DFT results

When tetragonal sodium lanthanum hafnium oxide (NaLaHf2O6) (space group P4/mmm) is calculated with SCAN (remark: doubtful), the mean electron effective mass is 0.62 m_e.

We ran r2SCAN on KInP2S7 (space group C2) (at 1 GPa) and found that its lattice constant a is 8.729 Å, its lattice constant b is 9.978 Å, its lattice constant c is 6.230 Å, its density is 2.721 g/cm³, its mean distance to the nearest neighbour is 2.201 Å and its shortest distance from K to its first shell of neighbours is 3.351 Å. Experimentally, KInP2S7 (C2) has a = 8.751, b = 9.969, c = 6.315 Å (X-ray diffraction on a twinned crystal, on the paper's own axes). Experimentally, KInP2S7 (phase not stated) at ambient pressure has a density of 2.686 g/cm³ (single crystal, calculated from X-ray cell).

When monoclinic In2PbCl2Br2 (space group C2/m) is calculated with DD-r²SCANH, the calculated smallest direct gap is 2.992 eV.

When monoclinic Sr2TeSeV4O16 (space group C2/m) is calculated with r2SCAN, the volume is 15.1 Å³/atom.

When trigonal HfSnS2Te2 (space group P-3m1) (+1% isotropic strain within the (0001) plane) is calculated with HSE06+D3(BJ), the calculated band gap is 0.00 eV.

We ran PBEsol on cubic LiSrHfNbO6 (space group F-43m) and found that its mean electron effective mass is 0.49 m_e.

When triclinic C4H16B5NO11 (space group P1) (+0.75% isotropic strain within the (001) plane) is calculated with r²SCAN+rVV10, the mean in-plane stress, positive in tension is 0.220 GPa.

We ran PBEsol on hexagonal nickel molybdenum antimonide (NiMoSb2) (space group P63/mmc) (remark: without LO-TO splitting) and found that its highest zone-center phonon frequency is 241 cm-1.

When orthorhombic Hf-Zr-Pt-Au compound Hf2Zr2Pt3Au (space group Fmm2) is calculated with HSE06, the calculated band gap is 0.00 eV.

When triclinic C28H24N2O4S4 (space group P-1) (1 GPa) is calculated with HSE06+D3(BJ), the mean electron effective mass is 1.77 m_e.

We ran r2SCAN on hexagonal Ti4GaC2Se (space group P-6m2) and found that its density of states within about 0.2 eV of the Fermi level is 0.259 states/eV per atom.

When orthorhombic Mn-Co compound Mn5Co (space group Cmmm) is calculated with MEAM (force field), the lowest optical phonon at the zone centre (negative if imaginary) is 127.9 cm⁻¹.